Pr2Mo2C3 (P21/c): calculated and measured properties

### Volume
| source | value | notes |
|---|---|---|
| experiment | 15.66 Å³/atom | diffraction |
| r2SCAN | 16.08 Å³/atom | calculated |